Calculated properties

## Ti3TaSi4 (Pmmm)
PBE results
lattice constant a: 3.595 Å
cell length b: 4.407 Å
c: 7.569 Å

## W3MoB8 (P3m1), Zr substituting for W (site 2 of 3), 8.33% Zr
PBEsol results
lattice constant a: 3.007 Å
c: 14.01 Å
average distance from the impurity site to the 10 nearest atoms: 2.386 Å
atomic volume change ΔΩ/Ω0: 0.965 %

## tetragonal YOCl (P4/nmm)
r²SCAN results
lattice constant a: 3.892 Å
c: 6.695 Å
experimental value: a = 3.903, c = 6.597 Å (PbFCl type)

## BiSbSe2Te (R3m), I substituting for Te, 1 in 7
r2SCAN+D3(BJ) results
lattice constant a: 4.208 Å
c: 29.58 Å
average distance from the impurity site to the 6 nearest atoms: 3.339 Å
atomic volume change ΔΩ/Ω0: 1.329 %

## ZnCd2S3 (P3m1), aluminum incorporated on the zinc sublattice, 1 out of 4
PBE results
lattice constant a: 4.085 Å
c: 10.09 Å
average distance from the impurity site to the 4 nearest atoms: 2.353 Å
atomic volume change ΔΩ/Ω0: 1.685 %

## WTiSi2 (P-6m2), Mn substituting for W, 1 in 9
PBE results
lattice constant a: 2.955 Å
c: 7.843 Å
average distance from the impurity site to the 6 nearest atoms: 2.471 Å
atomic volume change ΔΩ/Ω0: -1.125 %

## Mo2W (P-3m1)
r²SCAN results
lattice constant a: 4.471 Å
c: 2.737 Å

## Ge (P43212)
PBE results
lattice constant a: 6.019 Å
c: 7.103 Å
experimental value: a = 5.933, c = 6.98 Å (ST12 tetragonal (Ge-III), powder XRD)

## In2Ga4SeS5, Cd substituting for Ga (site 1 of 4) in a sheet, 1 in 12
PBE results
lattice constant a: 3.788 Å
cell length b: 19.72 Å
vertical height h between the lowest and highest atoms: 5.218 Å
average distance from the impurity site to the 4 nearest atoms: 2.635 Å
relative change in area per atom: 1.834 %

## CoTi (Pm-3m)
PBEsol results
lattice constant a: 2.935 Å
mass per unit volume: 7.018 g/cm³
mean nearest-neighbour distance: 2.541 Å
average distance from Co to its 8 nearest neighbors: 2.541 Å
experimental value: a = 2.994 Å (bcc, 298 K)

## wurtzite GaSb (P63mc)
PBE results
lattice constant a: 4.377 Å
c: 7.215 Å
mass per unit volume: 5.313 g/cm³
mean nearest-neighbour distance: 2.686 Å
shortest interatomic contact: 2.686 Å
experimental value: GaSb (F-43m): density 5.6137 g/cm³ (single crystal, 298 K)

## awaruite (FeNi3)
PBEsol results
lattice constant a: 3.490 Å
mass per unit volume: 9.061 g/cm³
mean nearest-neighbour distance: 2.468 Å
shortest interatomic contact: 2.468 Å
experimental value: a = 3.54 Å (L1_2)

## SnGeS2 (P21/m)
rev-vdW-DF2 results
lattice constant a: 4.305 Å
cell length b: 3.857 Å
c: 11.02 Å
mass per unit volume: 4.636 g/cm³
mean nearest-neighbour distance: 2.520 Å
conventional-cell β: 90.32 deg

## Mg2Sc (I41/amd), indium incorporated on the magnesium sublattice (next to 7 Mg and 7 Sc), 6.25% In doping
PBE results
lattice constant a: 4.822 Å
c: 23.64 Å
average distance from the impurity site to the 14 nearest atoms: 3.326 Å
atomic volume change ΔΩ/Ω0: -0.407 %

## ordered BaHf0.5Zr0.5O3 (P4/mmm), potassium incorporated on the barium sublattice, 12.5% K doping
PBEsol results
lattice constant a: 5.898 Å
c: 4.170 Å
average distance from the impurity site to the 12 nearest atoms: 3.001 Å
atomic volume change ΔΩ/Ω0: -0.152 %

## Ge4H, sheet
PBEsol results
lattice constant a: 4.021 Å
vertical height h between the lowest and highest atoms: 13.69 Å

## ordered W0.25Mo0.75S1.5Se0.5 (P-6m2)
PBE+D3(BJ) results
lattice constant a: 3.181 Å
c: 24.48 Å

## MnSe (R-3m)
PBEsol results
lattice constant a: 3.754 Å
c: 9.142 Å

## HfNbN2 (C2/m)
PBE results
lattice constant a: 12.24 Å
cell length b: 3.066 Å
c: 5.321 Å
mass per unit volume: 11.05 g/cm³
mean nearest-neighbour distance: 2.231 Å
conventional-cell β: 115.7 deg

## ordered NaCl0.75Br0.25 (Immm), magnesium incorporated on the sodium sublattice (site 1 of 3), doped with 12.5% magnesium and biaxially strained by -0.75% in the (100) plane
PBE results
lattice constant a: 5.738 Å
cell length b: 5.911 Å
c: 11.45 Å
average distance from the impurity site to the 6 nearest atoms: 2.828 Å
atomic volume change ΔΩ/Ω0: 1.324 %

## ScSbTe3 (P2/m)
PBE+D3(BJ) results
lattice constant a: 7.258 Å
cell length b: 4.137 Å
c: 10.38 Å
mass per unit volume: 6.037 g/cm³
mean nearest-neighbour distance: 2.913 Å
conventional-cell β: 104.0 deg

## RuSrO3 (Imma), calcium incorporated on the strontium sublattice, 1 out of 6
PBEsol results
lattice constant a: 5.483 Å
cell length b: 7.745 Å
c: 5.559 Å
average distance from the impurity site to the 5 nearest atoms: 2.385 Å
atomic volume change ΔΩ/Ω0: -0.871 %

## Sn2TiS6 (C2/m), bismuth incorporated on the tin sublattice, 1 out of 6
PBE+D3(BJ) results
lattice constant a: 12.82 Å
cell length b: 3.604 Å
c: 8.407 Å
average distance from the impurity site to the 6 nearest atoms: 2.731 Å
atomic volume change ΔΩ/Ω0: 0.038 %

## Ta2PdS5Se (Cm)
PBE+D3(BJ) results
lattice constant a: 11.76 Å
cell length b: 3.255 Å
c: 9.852 Å
mass per unit volume: 6.840 g/cm³
mean nearest-neighbour distance: 2.416 Å
conventional-cell β: 114.4 deg